Q: What does LDA give for Cl_S (site 2 of 2) in In₂S₂Se₂Zn (space group P1) (1 in 10) (remark: doubtful: it includes the strain energy of another functional's geometry)?
A: The substitution energy is 0.59 eV.

Task: estimate the r²SCAN result for Ag₃NiPd₂Sn₂ (space group Pm).
Answer: density of states within about 0.4 eV of the Fermi level 0.453 states/eV per atom

Task: estimate the vdW-DF3-opt2 result for ordered Ga₀.₄Al₀.₆As (space group Cm) (remark: doubtful: it includes the strain energy of another functional's geometry).
Answer: formation energy -0.42 eV per atom

Measurements on bulk Li2O3Zr (C2/c) find a smallest direct gap of 5.5 eV (powder, UV-vis diffuse reflectance).
Q: What does HSE12s give for Li₂O₃Zr(010) surface (space group Cmmm) (14.2 Å film)?
A: The calculated band gap is 5.53 eV.

Task: estimate the r²SCANh result for NaLiMn2Cl6 (space group R3).
Answer: largest spin moment on one atom 4.554 μB

Q: What does HSEsol give for a neutral O vacancy (next to 2 Fe) in BaLa4FeCu4O13 (space group P4/m) (46-atom cell)?
A: The largest spin moment on one atom is 3.976 μB.

Task: estimate the r²SCAN+SOC result for a neutral B vacancy in Y2Pd6B (space group Fm-3m) (36-atom cell, from the pure elements).
Answer: formation energy -0.55 eV

Task: estimate the HSE06 result for the (110) surface of HfV2O6 (space group C2/m) (12.9 Å film).
Answer: net magnetic moment 0.22 μB per atom

Q: What does N12 give for IrSi₂Ti₂(100) surface (space group P4/mbm) (12.2 Å film)?
A: The surface energy is 2.72 J/m².

Q: What does PBEsol give for Bi_Si (site 2 of 5) in Si₅Sn₂ (space group C2/m) (1 in 30)?
A: The calculated gap between filled and empty levels is 0.000 eV.

Q: What does SevenNet-l3i5 (machine-learned potential) give for Sn_Nb in Ba₄Nb₂O₉ (space group P6₃/m) (1 in 4)?
A: The substitution energy is 5.47 eV.

Q: What does r²SCAN give for the (100) surface of HfSbTe (space group Immm) (3.8 Å film)?
A: The calculated band gap is 0.52 eV.